DFT results

formula & symmetry & system & functional & volume [Å³/atom] & expt. \\
\hline
epsilon-Ti2N & P42/mnm & - & PET-OMat-S (machine-learned potential) & 12.4 & volume 12.37 Å³/atom (diffraction) \\
orthorhombic NiGe & - & at 6 GPa & PBE & 13.2 & NiGe (Pnma) at ambient pressure: volume 13.40 Å³/atom (diffraction) \\
ordered ZnS0.5Te0.5 & No. 115 & -2% biaxial strain in the (001) plane & PBE & 24.2 & - \\
SnSi2 (tin silicide) & No. 12 & +1% uniaxial strain along [001] & MACE-MPA-0 (machine-learned potential) & 24.7 & - \\
NaLiClBr & No. 160 & - & PBE & 22.0 & - \\
L10 NiFe & - & -0.8% uniaxial strain along [001] & EAM (force field) & 11.3 & unstrained NiFe (P4/mmm): volume 11.49 Å³/atom (diffraction) \\
In2AlN3 (indium aluminum nitride) & No. 36 & +1% biaxial strain in the (001) plane & PBE & 14.2 & - \\
Ti2NbVO8 & Cmm2 & +1.2% uniaxial strain along [010] & MACE-MPA-0 (machine-learned potential) & 11.3 & - \\
intermetallic MnCoAl2 & No. 123 & -2.4% biaxial strain in the (110) plane & PBEsol & 11.5 & - \\
Ba2OCl2 & No. 65 & - & PBE & 29.2 & - \\
Ba2PbSnO6 & Fm-3m & at 6 GPa & MACE-MPA-0 (machine-learned potential) & 14.9 & - \\
EuSi2 (europium silicide) & No. 213 & - & PBEsol & 21.1 & EuSi2 (P6/mmm): volume 21.24 Å³/atom (diffraction) \\
Nb3V2CN4 & Amm2 & +3% biaxial strain in the (010) plane & PET-MAD-S 1.6 (machine-learned potential) & 10.6 & - \\
Ca2Ti2MnO8 & C2/m & +2% biaxial strain in the (001) plane & PBEsol & 12.0 & - \\
α-CsSnI3 & - & - & r2SCAN & 48.7 & CsSnI3 (Pnma): volume 43.59 Å³/atom (300 K, diffraction) \\
Ca2O (calcium oxide) & No. 166 & - & PBE+D3(BJ) & 20.9 & - \\
MnP-type NiSi & No. 62 & at 4.5 GPa & PBEsol & 11.5 & NiSi (Pnma) at ambient pressure: volume 12.09 Å³/atom (diffraction) \\
cubic perovskite CsPbBr3 & - & - & PBEsol & 40.4 & volume 40.45 Å³/atom (diffraction) \\
rock-salt CaO & - & at 12 GPa & PET-OMAD-S (machine-learned potential) & 12.4 & CaO (Fm-3m) at ambient pressure: volume 13.92 Å³/atom (300 K, diffraction) \\
Ti2HgC2 (titanium mercury carbide) & No. 99 & - & PBE & 17.3 & - \\
ScGaO3 (scandium gallium oxide) & No. 221 & - & MACE-MPA-0 (machine-learned potential) & 13.9 & - \\
Ag2MgHgAs2S6 & No. 1 & +0.75% uniaxial strain along [100] & r2SCAN & 22.3 & - \\
face-centered cubic Pb & - & - & PBE & 32.1 & volume 30.32 Å³/atom (diffraction) \\
AgCuAl3 & P2/m & - & PBEsol & 16.2 & - \\
TiV3Co4Si4 (titanium vanadium cobalt silicide) & No. 6 & -0.8% uniaxial strain along [100] & PBEsol & 11.9 & - \\
LiPF6 & No. 148 & - & PBEsol & 11.0 & - \\
Sr2N & R-3m & - & PET-MAD-S 1.6 (machine-learned potential) & 29.3 & - \\
C15 CaAl2 & Fd-3m & - & PBE & 21.5 & volume 21.49 Å³/atom (diffraction) \\
MoTeSe & No. 160 & - & PBE+D3(BJ) & 21.6 & - \\
rock-salt TiN & - & at 3 GPa & PET-OMat-S (machine-learned potential) & 9.5 & TiN (Fm-3m) at ambient pressure: volume 9.51 Å³/atom (diffraction) \\
SnAl2HfO6 (tin aluminum hafnium oxide) & No. 123 & - & PET-OMAD-S (machine-learned potential) & 10.0 & - \\
WNb2CN2 & C2 & - & PBEsol & 10.6 & - \\